- LaCu₂Ga intermetallic in R3̄m: DFT (PBEsol) volume 19.0 Å3/atom
- CuTi2Te4 in C2/m: vdW-DF-C09 volume 23.6 Å3/atom
- TaW₅Mo₄ intermetallic in P4/mmm, biaxially strained by +3% in the (001) plane: r2SCAN meta-GGA volume 16.7 Å3/atom
- Cs2UO2Br4 in C2/m: MACE-MPA-0 (machine-learned potential) volume 36.1 Å3/atom [lab value: Cs2UO2Br4 (P21/c): volume = 33.64 Å³/atom (diffraction)]
- Pt2RuAl4 in R3m: DFT (PBEsol) volume 14.9 Å3/atom
- vanadium ruthenium silicide V₅RuSi₂ in P4̄m2: DFT (PBEsol) volume 12.5 Å3/atom
- Zr₂Al₃Ni intermetallic in R3̄m: DFT (PBEsol) volume 16.3 Å3/atom
- As₂Ga₆InSb₅ in R3m, biaxially strained by -3% in the (0001) plane: r2SCAN meta-GGA volume 26.7 Å3/atom
- hafnium selenide HfSe₂ in P6₃/mmc: optPBE-vdW volume 26.4 Å3/atom
- Ca₂TiRh₃ intermetallic in R3̄m, biaxially strained by +3.6% in the (112̄0) plane: r2SCAN meta-GGA volume 19.0 Å3/atom
- cesium uranium oxide Cs₂U₂O₇ in C2/m: r²SCAN+D3(BJ) volume 19.6 Å3/atom
- C₅RuSe₅ in C2/c: r²SCAN+rVV10 volume 25.4 Å3/atom